formula, space group, case, theory, remark, result, measured
ordered Ga0.25Al0.75P0.5Sb0.5, P-4m2, uniaxially strained by +1% along [001], r2SCAN+D4+SOC, -, calculated minimum direct energy gap 0.923 eV, -
Co2GdGe2, I4/mmm, -, LDA+U, not the ground state, D(E) averaged from about 0.2 eV below to about 0.2 eV above EF 0.693 states/eV per atom; spin polarization near EF 10.69 %; maximum site-projected spin moment 6.922 Bohr magnetons, -
Cu2MgGeTe3Se, Cm, -, PET-OMat-S (machine-learned potential), -, G_VRH 19.25 GPa; isotropic Young's modulus in the Voigt–Reuss–Hill (VRH) scheme 50.87 GPa; polycrystalline Poisson's ratio ν (Hill average) 0.321; polycrystalline longitudinal sound velocity 3.763 km/s; vt (polycrystal) 1.931 km/s; Debye temperature from elastic constants 213.1 K, -
ordered KAlSe1.5Te0.5, C2, -, r2SCAN+D3(BJ)-ATM, -, mean clamped-ion dielectric constant 4.439; direction-averaged n(0) 2.107, -
ordered Si0.5Ge0.3Sn0.2, R3m, -, GFN1-xTB (tight binding), -, V/N 24.6 Å³/atom, -
AlGaSe3, Cc, -, DFT (r2SCAN), -, harmonic average of the effective mass of holes over crystal directions 1.065 m₀; highest Γ-point phonon frequency of the simulation cell 411.0 cm^-1, -
Zn3Mg3Se5Te, P3m1, -, DFT (PBEsol), without LO-TO splitting, ω_max(Γ) 322 cm^-1, -
antiperovskite tetramanganese nitride, -, under an applied pressure of 6 GPa, DFT (r2SCAN), -, V/N 12.0 Å³/atom, Mn4N (Pm-3m) at ambient pressure: volume = 11.57 Å³/atom (diffraction)
BSi2As, I-42d, -0.5% biaxial strain in the (100) plane, SOGGA, -, lowest optical phonon frequency at Γ (imaginary shown as negative) 138.3 cm^-1, -
BiNaSSe, R3m, -, DFT (PBEsol), -, elastic tensor component C33 54.52 GPa; elastic tensor component C44 23.58 GPa; polycrystalline Poisson's ratio ν (Hill average) 0.253; polycrystalline longitudinal sound velocity 3.560 km/s; vt (polycrystal) 2.047 km/s; Debye temperature from elastic constants 231.8 K, -
Al2FeMn, P4/mmm, "(100) plane strained biaxially by +2%, remaining dimensions unchanged", DFT (LDA), -, total magnetic moment per atom 0.59 μ_B/atom, "unstrained Al2FeMn (alloy, Pm-3m): saturation moment per atom = 0.4725 μB (5 K, vibrating sample magnetometry)"
Ga3Ir2Ti3, P-62m, -, PBEsol+DMFT, -, largest paramagnetic-state d-shell local moment at long times 0.044 Bohr magnetons; maximum instantaneous local moment of a d shell 1.577 Bohr magnetons; m*/m_band 1.108, -